First-principles data

Task: estimate the DFT-r2SCAN result for KAl3(SO4)2(OH)6 (R-3m).
Answer: lattice parameter a 6.993 Å and c-axis lattice parameter 17.244 Å
In experiments on KAl3(SO4)2(OH)6 (R-3m), a = 6.97, c = 17.27 Å (alunite).

Task: estimate the optB88-vdW result for Pd3P2S8 (P-3m1).
Answer: lattice parameter a 6.920 Å and c-axis lattice parameter 7.342 Å
In the lab, it shows a = 6.836, c = 7.239 Å (diffraction).